DFT results

At the r2SCAN+rVV10 level, FeNi2Cl7 in C2/m shows a volumetric mass density of 3.35 g/cm3, an energy relative to competing phases of 12 meV atom⁻¹ and a cohesive energy of 3.52 eV atom⁻¹.
At the r2SCAN level, AgTlS in P6_3/mmc shows a theoretical min. direct gap of 0.27 eV.
According to r2SCAN, PdCu2Cs2O4 in P2_1/m has a net spin moment of 0.00 μ_B/atom.
At the r2SCAN level, Mo2InRbO8 in P-3m1 shows a volume per atom of 18.8 A^3/atom. In experiments on it, the volume is 18.62 Å³/atom (diffraction).
According to r2SCAN+rVV10, Tc2MoCs2As3 in Amm2 has a formation energy per atom of -0.53 eV atom⁻¹.
At the r2SCAN level, tetragonal SrC2 in I4/mmm shows a net spin moment of 0.00 μ_B/atom.
According to PBE, LuNa2IO6 in P2_1/c has a net spin moment of 0.00 μ_B/atom.
According to r2SCAN, Zn3Rh in I4/mmm (no spin) has a volumetric mass density of 9.22 g/cm3, a cohesive energy of 2.83 eV atom⁻¹ and a total density of states (TDOS) at EF of 0.306 per eV per atom.
At the r2SCAN level, LiCoSb in F-43m (no spin) shows a formation energy per atom of -0.04 eV atom⁻¹.
According to PBE, rhombohedral ZrPbO3 in R3c (compare: mixture) has an equilibrium volume V0 (GGA-PBE) of 14.83 A^3/atom and a PBE formation energy of -2.469 eV atom⁻¹. Experimentally, ZrPbO3 (Pbam) has a volume of 14.25 Å³/atom (300 K, diffraction).
According to r2SCAN+U, CoCsO2 in P2_12_12_1 has a theoretical band-gap energy of 1.92 eV.
At the r2SCAN level, CsNiSe2H in P2_1/m shows a formation energy per atom of -0.59 eV atom⁻¹.
According to an optimally tuned hybrid (PBE-based), CdSO4 in P6_222 has a tuned fraction of short-range exact exchange of 37.9 % and a WF spread Ω for the orbital used to tune the hybrid of 3.35 Å².
At the r2SCAN level, PdSr2H2O2 in I4/mmm shows a net spin moment of 0.00 μ_B/atom.
At the r2SCAN+rVV10 level, AgRbSe in P4/nmm shows a volumetric mass density of 5.49 g/cm3 and a cohesive energy of 3.01 eV atom⁻¹.
According to r2SCAN, Gd2BaF8 in C2/m has a volumetric mass density of 6.27 g/cm3, an energy relative to competing phases of -3 meV atom⁻¹ and a cohesive energy of 5.92 eV atom⁻¹.